formula	symmetry	system	observed	theory	remark	result
Y2AlGe3	Pnma	(211) surface	-	r2SCAN	-	surface formation energy 0.90 J m⁻²
SrPtSn	Pnma	-	-	r2SCAN	-	bulk modulus B 77 GPa
InAlN2	P3m1	(01-13) surface	-	r2SCAN+rVV10	may be polar	surface formation energy 2.13 J m⁻²
orthorhombic CsDyCdSe3	Cmcm, No. 63	-	volume 31.00 Å³/atom (153 K, diffraction)	HSE06	-	V/N 32.3 Å^3/atom
orthorhombic NaCu3O2	Ibam, No. 72	ion: O, by: vacancy, directions: 1	-	a learned potential (on structures that it relaxed and DFT didn't)	here with no correction for the supercell's size	ML-potential V_O hopping barrier E_mig for the easiest percolating pathway 1.54 eV
Bi4Sb3Te	P-3m1	-	-	r2SCAN+rVV10	-	net magnetization 0.00 μB/atom
monoclinic CuInTeS	Cc, No. 9	-	-	HSE06	-	calculated lowest direct bandgap 1.08 eV; calculated E_gap with SO coupling 0.96 eV
CrB4	Pnnm	-	-	r2SCAN+rVV10	-	G-modulus 282 GPa; Young's modulus E 637 GPa
triclinic Bi3MnNb12O36	P1, No. 1	-	-	HSEsol	-	heat of formation -2.53 eV per atom
orthorhombic Bi2WO6	Aea2, No. 41	-	-	HSE06	-	calculated lowest direct bandgap 3.14 eV
NbVMo2B4	Amm2	-	-	r2SCAN	-	G-modulus 211 GPa; Young's modulus E 513 GPa
Ti3SiC2	P63/mmc	double counting: fixed, kelvin: 600, wavelength: 633	-	r2SCAN+DMFT at 600 K with a fixed double counting, paramagnetic, from the conductivity under 0.5 eV	-	ħω_p (DMFT, σ(ω) integrated from 0 to 0.5 eV) 4.33 eV
monoclinic Sr2Ho3Te6	C2/m, No. 12	(10-1) facet	-	r2SCAN	-	r2SCAN molecular adsorption energy of H2O -0.91 eV
trigonal NiS2O6F2	P-3, No. 147	-	-	r2SCAN+U+rVV10	-	sliding barrier ΔE_slide 5.04 meV/Å^2
monoclinic Y2Ir2Ge	C2/c, No. 15	-	-	r2SCAN	-	energy cost of the most favourable interchange of two atoms of different species 0.82 eV
Bi2Sn3Te6	R-3m	-	-	r2SCAN+rVV10	-	V/N 33.4 Å^3/atom
hexagonal Mg3Rh	P63cm, No. 185	-	-	r2SCAN	-	heat of formation -0.34 eV per atom
monoclinic MoTe16Se7O56	Cm, No. 8	-	-	HSE06+D3	-	volumetric mass density 4.94 g/cm³; energy above the lowest-energy combination of other phases 29 meV per atom
monoclinic Dy4Se7	Pc, No. 7	neutral Se vacancy (V(Se)), Se-rich chemical potentials	-	r2SCAN	-	formation enthalpy -0.29 eV
tetragonal ordered CdSe0.5S0.5	P-4m2, No. 115	(112) facet	-	r2SCAN	-	H adsorption energy (r2SCAN) 1.21 eV; Cl adsorption energy (r2SCAN) 0.63 eV; r²SCAN adsorption energy difference ΔE_H* − ΔE_Cl* 0.58 eV
MgBeSi2P4	I-4	-	-	r2SCAN+rVV10	-	net magnetization 0.00 μB/atom
rhombohedral CaMg15B144N16	R3m, No. 160	-	-	r2SCAN	-	heat of formation -0.44 eV per atom
stannite Cu2HgSnSe4	-	(001) facet	-	r2SCAN	-	E_vac − E_VBM 5.01 eV
Ni2Si3	Pnma	-	-	r2SCAN	-	volumetric mass density 5.18 g/cm³; energy above the lowest-energy combination of other phases 152 meV per atom; E_coh 4.91 eV per atom; DOS at the Fermi level 0.16 per eV per atom
monoclinic SrLaNiRuO6	Cm, No. 8	-	-	r2SCAN	-	bulk modulus B 165 GPa
Zr2Zn	I4/mmm	(107) surface	-	r2SCAN	-	vacuum work function 3.73 eV
Y2GeAs	Cmcm	(101) surface	-	r2SCAN	-	vacuum work function 3.59 eV
rhombohedral Al4C3	-	-	-	revTPSS	-	net magnetization 0.00 μB/atom
C15 ScAl2	Fd-3m, No. 227	(111) facet	-	r2SCAN	-	surface formation energy 1.43 J m⁻²
monoclinic InGaTe3	Cc, No. 9	-	-	an optimally tuned hybrid with spin-orbit coupling	-	calculated energy band gap 1.40 eV
orthorhombic MgSeO3	Pnma, No. 62	-	-	r2SCAN+U, scaled to measurement	-	Mn²⁺ emission energy (r2SCAN+U) 1.83 eV
MgCdZn2Se4	I-42m	interstitial Fe	-	r2SCAN+rVV10	-	volume change on inserting one Fe atom 16.3 Å3; net spin moment change of the simulation cell after inserting one iron atom 2.07 μ_B